{"formula": "tetragonal GaZnSrN", "sg": "P4/nmm", "xc": "HSE06", "remark": "doubtful", "density of states within about 0.2 eV of the Fermi level [states/eV per atom]": 0.212}
{"formula": "tetragonal LaCuOS (lanthanum copper oxysulfide)", "sg": "P4/nmm", "case": "under an applied pressure of 5 GPa", "xc": "HSE06", "calculated band gap [eV]": 2.81, "experiment": "LaCuOS (ZrCuSiAs type, P4/nmm) at ambient pressure: band gap = 3.1 eV (direct)"}
{"formula": "hexagonal AlPt2Y", "sg": "P6_3/mmc", "xc": "WC", "remark": "doubtful: it includes the strain energy of another functional's geometry", "formation energy [eV per atom]": -1.18}
{"formula": "monoclinic WMoTi4C4", "sg": "Pm", "case": "+0.75% biaxial strain parallel to (001)", "xc": "PBEsol", "lowest optical phonon at the zone centre (negative if imaginary) [cm⁻¹]": 130.3}
{"formula": "orthorhombic PdLu", "sg": "Cmcm", "xc": "r2SCAN", "density of states within about 0.2 eV of the Fermi level [states/eV per atom]": 0.597, "mean Fermi velocity [10⁵ m/s]": 5.572}
{"formula": "tetragonal GaKSiS4", "sg": "I-4", "xc": "r2SCAN", "formation energy [eV per atom]": -1.03}
{"formula": "Pt2Al3", "sg": "P-3m1", "xc": "r2SCAN", "remark": "without LO-TO splitting", "highest zone-center phonon [cm⁻¹]": 358}
{"formula": "SiC", "sg": "P-6m2", "case": "at 2 GPa", "xc": "HSE06", "calculated smallest direct gap [eV]": 2.699, "experiment": "SiC (cubic, F-43m) at ambient pressure: smallest direct gap = 6.0 eV (300 K)"}
{"formula": "orthorhombic AlNaPoTe", "sg": "Ima2", "xc": "vdW-DF-C09", "volume [Å³ per atom]": 29.4}
{"formula": "Li2GeMoN4", "sg": "I-4", "xc": "DD-RSH-CAM", "calculated smallest direct gap [eV]": 3.566}
{"formula": "Ag3CuAl2", "sg": "P3m1", "xc": "PET-OMAD-S (machine-learned potential)", "remark": "without LO-TO splitting", "highest zone-center phonon [cm⁻¹]": 324}
{"formula": "cubic InCuPdTi", "sg": "F-43m", "xc": "r2SCAN", "calculated band gap [eV]": 0.00}
{"formula": "Hf2PtSe6", "sg": "R-3", "xc": "rVV10", "electron effective mass [electron masses]": 0.60}
{"formula": "SrAuZn2Sn", "sg": "I4mm", "xc": "WC", "formation energy [eV per atom]": -0.42}
{"formula": "trigonal Zr4Si2CN", "sg": "P-3m1", "xc": "MACE-MPA-0 (machine-learned potential)", "remark": "without LO-TO splitting", "highest zone-center phonon [cm⁻¹]": 460}
{"formula": "trigonal CuInS2 (copper indium disulfide)", "sg": "P3m1", "xc": "SOGGA", "calculated smallest direct gap [eV]": 0.479, "experiment": "CuInS2 (chalcopyrite, I-42d): band gap = 1.55 eV (single crystal, 4.2 K, photoluminescence)"}
{"formula": "rhombohedral BAl6P6As", "sg": "R3m", "xc": "PBEsol", "formation energy [eV per atom]": -0.40}
{"formula": "SrSnSO6", "sg": "P312", "xc": "r2SCAN+rVV10", "volume [Å³ per atom]": 12.7}
{"formula": "cubic LiSbF6 (lithium antimony hexafluoride)", "sg": "Fm-3m", "xc": "PBE0", "calculated smallest direct gap [eV]": 8.247}
{"formula": "InGaAl4P2Bi4", "sg": "Cm", "xc": "PBEsol", "lowest optical phonon at the zone centre (negative if imaginary) [cm⁻¹]": 35.40}
{"formula": "tetragonal Al2NbMo", "sg": "P4/mmm", "case": "in the TiNbAl2 lattice", "xc": "r2SCAN", "resistivity times mean free path, ρλ (along c) [10⁻¹⁶ Ω m²]": 9.937}
{"formula": "YNi2In4", "sg": "I4/mmm", "xc": "r2SCAN", "density of states within about 0.2 eV of the Fermi level [states/eV per atom]": 0.584}
{"formula": "La2SnPbO2", "sg": "P4mm", "xc": "PBEsol", "remark": "doubtful", "density of states within about 0.4 eV of the Fermi level [states/eV per atom]": 0.305}
{"formula": "tetragonal Ag4Pd2Ba", "sg": "I4/mmm", "xc": "PBEsol", "volume [Å³ per atom]": 19.2}